Computed values

Crystal; Space group; System; Functional; Remark; Result; measured
CoAgCu2; P-6m2, no. 187; -; PBEsol; -; "mean density of states in a window of roughly ±0.2 eV centred on EF 0.695 states/eV per atom; average electron speed at the Fermi level 4.337 10⁵ m/s; spin polarization near EF -50.96 %; Voigt–Reuss–Hill shear modulus 53.65 GPa; Young's modulus E in the Hill approximation 144.8 GPa; stiffness matrix element C11 245.8 GPa"; -
YCuAsP; P4/nmm, no. 129; hafnium-on-yttrium substitution, site fraction 1/8; PBEsol; -; substitution energy 1.0 eV; -
(11-20)-oriented CuPt-ordered GaP0.5As0.5 surface; -; thickness t = 8.0 Å; WC; doubtful: it includes the strain energy of another functional's geometry; γ_surf 0.7 J/m²; -
Mg2Cd3Te5; P1; Se substituting for Te (site 5 of 5), 1 in 15; PBE; -; "calculated maximum gap around the Fermi energy 0.969 eV; calculated energy gap between occupied and unoccupied states 0.969 eV"; Cd0.6Mg0.4Te (alloy, F-43m): band gap 2.35 eV (film, 5 K)